Computed values

## WMoO6 (Pmm2), +2.25% shear strain between [010] and [100]
GGA-PBEsol results
strain energy per atom: 1.528 meV atom⁻¹
stress in shear: 1.557 GPa

## Al₄P₂AsSb (#25), +1.5% uniaxial strain along [100], other dimensions held
GGA-PBE results
strain energy per atom: 2.032 meV atom⁻¹
uniaxial stress (+ tensile, − compressive): 1.867 GPa

## YAlAs₂ (#123)
LDA results
formation energy from the elements: -0.81 eV/atom

## manganese selenide (#119), -3.6% biaxial strain in the (110) plane, other dimensions held
WC results
magnetic moment: 0.00 μB per atom

## BaCaNb₂O₆ (#99)
SCAN results
remark: doubtful: it includes the strain energy of another functional's geometry
formation energy from the elements: -3.10 eV/atom

## NbMoC2 (Pmm2), +1% biaxial strain in the (001) plane
PBEsol+SOC results
electronic density of states near the Fermi level (within about 0.2 eV): 0.642 states/eV per atom
mean Fermi speed: 3.578 10⁵ m/s

## indium monotelluride (#140)
GGA-PBEsol results
volume per atom: 30.5 Å^3/atom
experimental value: InTe (Fm-3m): volume = 29.22 Å³/atom (diffraction)

## AlGaNAs (#187)
PBE+D3(BJ) results
density: 3.879 g/cm³
average nearest-neighbour interatomic distance: 2.137 Å
unit-cell parameter a: 3.701 Å
mean Ga-site bond distance (CN = 3): 2.137 Å

## Au₃AsS₃ (#161)
LDA results
remark: without LO-TO splitting
ω_max(Γ): 362 cm-1

## Tl₄Ga₄SSe₇ (#156)
r2SCAN+D3(BJ) results
directional harmonic mean hole mass ⟨1/m_h*⟩⁻¹: 0.311 m0

## InGa3PAs3 (Pmm2), +1.5% uniaxial strain along [010]
GGA-PBE results
volume per atom: 24.6 Å^3/atom

## KCo₂Ga₉ (#191)
LDA results
formation energy from the elements: -0.27 eV/atom

## Zn₃GaN (#221)
AM05 results
computed band gap E_g: 0.00 eV

## post-perovskite gallium oxide
PBE0@PBE results
computed E_g^dir: 3.791 eV
experimental value: Ga2O3 (β, C2/m): smallest direct gap = 4.9 eV (ARPES)

## Zr₃SiO₈ (#123)
LDA results
computed E_g^dir: 0.795 eV

## CdHgSSe (#160), -4.5% biaxial strain in the (0001) plane, other dimensions held
GGA-PBEsol results
strain energy per atom: 48.83 meV atom⁻¹
average of the two in-plane principal stresses (tension taken as positive): -6.889 GPa

## In₃P₂As (#156), -1.5% biaxial strain in the (0001) plane
GGA-PBEsol results
strain energy per atom: 5.028 meV atom⁻¹
average of the two in-plane principal stresses (tension taken as positive): -2.061 GPa

## α2-trititanium aluminide
LDA results
formation energy from the elements: -0.30 eV/atom
experimental value: formation enthalpy = -100 kJ/mol

## Ta₂MoCN₂ (#38)
GGA-PBEsol results
electronic density of states near the Fermi level (within about 0.2 eV): 0.181 states/eV per atom

## LaGa₂ (#191), on the lattice of YGa2
GGA-PBEsol results
remark: doubtful
Hill-averaged shear modulus G_H: 68.26 GPa
isotropic Young's modulus in the Voigt–Reuss–Hill (VRH) scheme: 171.8 GPa
stiffness matrix element C33: 125.9 GPa
ν_VRH: 0.258
polycrystalline longitudinal elastic wave velocity v_l: 5.239 km s⁻¹
transverse acoustic velocity v_T in polycrystalline form: 2.991 km s⁻¹

## Si₅Ge₃ (#215)
GW (G₀W₀@PBEsol) results
computed E_g^dir: 0.876 eV

## WMoO₄ (#187)
LDA results
directional harmonic mean hole mass ⟨1/m_h*⟩⁻¹: 0.478 m0

## InGaSSe (#160)
PBE+D3 results
remark: doubtful: it includes the strain energy of another functional's geometry
formation energy from the elements: -0.61 eV/atom

## AgGaSeS (I212121)
GGA-PBEsol results
volume per atom: 22.5 Å^3/atom

## YLuSc₂O₆ (#187), on the lattice of LaYSc2O6
GGA-PBE results
average nearest-neighbour interatomic distance: 2.154 Å
mean Lu-site bond distance (CN = 6): 2.333 Å

## Sn₅C₃Ge₂ (#156)
GGA-PBEsol results
formation energy from the elements: 0.64 eV/atom

## CoPt₂NiGe₄ (#6), +1.6% uniaxial strain along [100]
r²SCAN results
unit-cell parameter a: 5.507 Å
b: 3.550 Å
lattice parameter c: 6.040 Å
density: 11.23 g/cm³
average nearest-neighbour interatomic distance: 2.383 Å
distance from platinum to the closest atom in its first coordination shell: 2.486 Å

## GeSiS4 (I-4)
GGA-PBEsol results
volume per atom: 22.5 Å^3/atom

## gold
r²SCAN results
electronic density of states near the Fermi level (within about 0.2 eV): 0.273 states/eV per atom
mean Fermi speed: 14.22 10⁵ m/s

## nickel, +1.5% biaxial strain in the (001) plane
WC results
magnetic moment: 0.65 μB per atom
experimental value: unstrained Ni (Fm-3m): saturation moment per atom = 0.616 μB (extrapolated to 0 K)

## MnFe₂Pd₄Ni₅ (#99), -3.6% biaxial strain in the (110) plane
GGA-PBEsol results
remark: doubtful
strain energy per atom: 38.03 meV atom⁻¹

## CdHgZn2S4 (P3m1), at 4 GPa
GGA-PBE results
volume strain ε_V: -5.874 %